Computed values

Within HSE06+D4, alpha-trisilicon tetranitride (-0.5% isotropic strain within the (11-20) plane) is found to have a calculated Eg of 6.05 eV. In experiments on unstrained Si3N4 (P31c), the optical gap is 5.6 eV (powder, diffuse reflectance edge).

GeBi2Sb2Te7 (P-3m1, #164) (+1% isotropic strain within the (0001) plane) was studied in HSE06@PBE (remark: doubtful: the step to a band edge, which was taken from another method's bands, may not hold here), where its calculated Eg equals 0.42 eV.

TiNiGe2Si2 (C2, #5) was studied in PBE, where its calculated Eg equals 0.00 eV.

Within HSEsol, Cd4AsPCl2 (Pm, #6) (Pm-type order, 46% pairs of dissimilar atoms) (remark: doubtful: the step to a band edge, which was taken from another method's bands, may not hold here) is found to have a calculated Eg of 0.00 eV.